| Formula | Space group | System | Method | Remark | Result | observed |
|---|---|---|---|---|---|---|
| SnZrS₄ | - | ultrathin sheet, -1% in-plane uniaxial strain perpendicular to the shortest lattice vector | hybrid DFT (HSE06) | - | ionization potential 7.25 eV | - |
| Pd₂Mn | Pnma, orthorhombic | - | DFT-PBEsol | - | average volume per atom 14.2 Å³/atom | - |
| Ti₂TaBa₃O₉ | P4/mmm, tetragonal | uniaxially strained by -1% along [110] | DFT-PBE | doubtful | net magnetization 0.04 μB per atom | - |
| GeSSe | P3m1 | - | PBE+D3(BJ) | doubtful | elastic constant C11 121.2 GPa | - |
| sphalerite (ZnS) | - | uniaxially strained by -2% along [111] | DFT (LDA) | - | average volume per atom 18.4 Å³/atom | unstrained ZnS (F-43m): volume = 19.09 Å³/atom (diffraction) |
| AgRb₅Te₃ | P6̄2m, hexagonal | - | DFT (LDA) | - | conduction-band effective mass 0.21 m0 | - |
| Au₇InO₄ | C2/m, monoclinic | (100) biaxial strain, ε = +3% | TPSS | - | average volume per atom 18.7 Å³/atom | - |
| CoAl₃ | Pm3̄m, cubic | - | DFT-PBE | - | average DOS within approximately ±0.2 eV of the Fermi level 0.387 states/eV per atom; VRH shear modulus G 59.36 GPa; Young's modulus E in the Hill approximation 153.8 GPa; elastic constant C11 200.3 GPa; elastic constant C12 88.08 GPa; elastic constant C44 61.64 GPa | - |
| SnPbSe₂ | R3̄m, rhombohedral | uniaxially strained by +3.6% along [112̄0] | r²SCAN+rVV10 | - | computed band gap Eg 0.00 eV | - |
| β-tridymite SiO₂ | P6₃/mmc, hexagonal | uniaxially strained by +1.2% along [112̄0] | DFT-PBEsol | - | strain energy per atom 1.088 meV per atom; σ (uniaxial, tension positive) 1.730 GPa | - |
| NiTiHf₂Si₄ | Pm, monoclinic | - | DFT-PBEsol | - | average volume per atom 15.4 Å³/atom | - |
| In₃Co | P4₂/mnm, tetragonal | +1.5% biaxial strain parallel to (001), zero out-of-plane strain | AM05 | - | average DOS within approximately ±0.4 eV of the Fermi level 0.471 states/eV per atom | - |
| Ni₃Co₂Si₁₀ | I4/mmm, tetragonal | - | DFT (LDA) | - | average DOS within approximately ±0.4 eV of the Fermi level 0.179 states/eV per atom | - |
| MnP-type VAs | Pnma | +3% biaxial strain in the (010) plane | DFT (LDA) | - | average DOS within approximately ±0.2 eV of the Fermi level 0.645 states/eV per atom | - |
| Al₅Co₃Ni₂ | P6̄m2, hexagonal | in the Ru₂Co₃Al₅ lattice | DFT (LDA) | - | average DOS within approximately ±0.2 eV of the Fermi level 0.973 states/eV per atom; spin polarisation of the electronic states near the Fermi level -59.31 %; maximum site-projected spin moment 1.740 μ_B | - |
| TiZrPb₂O₆ | P4mm, tetragonal | - | DFT-PBE | - | formation energy per atom -2.46 eV atom⁻¹ | - |
| BiGaNi₂ | Pmn2₁, orthorhombic | (001) biaxial strain, ε = +0.8% | MACE-MPA-0 (machine-learned potential) | - | strain energy per atom 0.564 meV per atom; average of the two in-plane principal stresses (tension taken as positive) 0.706 GPa | - |
| NiCu7 | Cmmm | at 12 GPa | DFT-PBE | - | average volume per atom 11.1 Å³/atom | - |
| GaInN₂ | P4/mmm, tetragonal | P = 10 GPa | DFT-PBEsol | - | average volume per atom 10.7 Å³/atom | - |
| B3 HfN | - | - | SevenNet-0 (machine-learned potential) | - | Debye temperature from elastic wave velocities 238.8 K | HfN (NaCl type, Fm-3m): Debye temperature = 291 K (298 K, diffraction, X-ray Debye-Waller factors) |
| YGaN₂ | R3m, rhombohedral | - | DFT-PBE | - | bulk modulus K 118 GPa | - |
| MoTi | Cmmm, orthorhombic | (001) biaxial strain, ε = -1% | EAM (force field) | doubtful: it relaxed to a cell whose proportions differ from the given one's by over 8% | strain energy per atom 3.588 meV per atom; average of the two in-plane principal stresses (tension taken as positive) -3.538 GPa | - |
| FeNb2VO8 | Imm2 | - | PBE+U | - | net magnetization 0.25 μB per atom | - |
| In₄CsSe₃ | P4/mmm, tetragonal | - | DFT (r2SCAN) | doubtful: it includes the strain energy of another functional's geometry | formation energy per atom -0.38 eV atom⁻¹ | - |